α-WO3 [P4/ncc, #130], +0.75% uniaxial strain along [001] by PET-OMAD-S (machine-learned potential) → mean atomic volume 14 Å^3/atom [experiment: unstrained WO3 (P4/ncc): volume = 13.74 Å³/atom (diffraction)]
TaVS2Se2 [R3m, #160], on the lattice of TaMoS2Se2 by PBEsol+DMFT → maximum PM-phase persistent d-shell moment 0.569 μB, largest instantaneous d-shell magnetic moment 1.862 μB, quasiparticle mass enhancement 1.333
C14H16Cl2N2O6 [P-1], at 0.5 GPa by r2SCAN+rVV10 → mean atomic volume 9 Å^3/atom [experiment: C14H16Cl2N2O6 (P-1) at ambient pressure: volume = 9.91 Å³/atom (180 K, diffraction)]
Al3VC2P2 [P-3m1, #164], on the lattice of Ti3VC2P2 by HSEsol → computed E_gap 0.0 eV
NaLaZr2O6 [P4/mmm, #123] by MS2 → computed E_gap 3.4 eV
SrMoTeO6 [P312, #149] by GGA-PBEsol → CBM effective mass 1.88 m₀
La2Zr2O7 [Fd-3m] by HISS (remark: doubtful) → hole eff. mass (directional harmonic avg.) 1.319 m₀
ZrTa2Ti3Sn3 [Amm2, #38], on the lattice of Hf2ZrTi3Sn3 by r²SCAN → B0 110 GPa
Mg6Te5Se [C2/m], -2.4% uniaxial strain along [010] by TASK → CBM effective mass 0.28 m₀
SiC [P-4m2, #115] by LDA → DOS within ~0.2 eV of EF 0.236 states/eV per atom
FePd3Pt5 [Imm2, #44], no spin by HSE → mean atomic volume 15 Å^3/atom
Al4N2AsSb [Pmm2], +1% biaxial strain in the (100) plane by HSE → computed E_gap 0.0 eV
Co4PdPt [Cm, #8], spins ferromagnetic by r²SCAN → magnetic moment per atom 1.4 μ_B/atom
SrB2S4 [Cccm, #66] by BEEF-vdW (remark: doubtful) → hole eff. mass (directional harmonic avg.) 0.742 m₀
PtAuO2 [P2/m, #10] by r²SCAN → minimum distance from Au to its nearest neighbors 1.997 angstrom, largest Au–ligand distance in the first coordination shell 3.428 angstrom
ZnCu4In [F-43m] by r2SCAN-L → DOS within ~0.2 eV of EF 0.415 states/eV per atom
SrAl2SnO6 [R32, #155] by SevenNet-l3i5 (machine-learned potential) → lowest zone-center optical phonon frequency (negative if imaginary) -215.0 cm-1
Ta3Sb4 [I4/mmm, #139] by HSE → DOS within ~0.2 eV of EF 0.349 states/eV per atom
TiCo6Si5 [Cmmm] by GGA-PBEsol → magnetic moment per atom 0.1 μ_B/atom
Ti2MoSiGe5 [C2, #5] by r²SCAN → heat of formation -0.3 eV per atom
ordered Cs1.5Rb0.5IrClBr5 [Pmm2, #25] by r²SCAN → largest Cs–ligand distance in the first coordination shell 3.802 angstrom
Rh7Tl [Fm-3m, #225] by GGA-PBEsol → B0 255 GPa
CuAlSnSe4 [I-4, #82] by GGA-PBEsol → heat of formation -0.5 eV per atom
LiBrF6 [R-3m, #166] by GGA-PBEsol (remark: doubtful) → mean atomic volume 15 Å^3/atom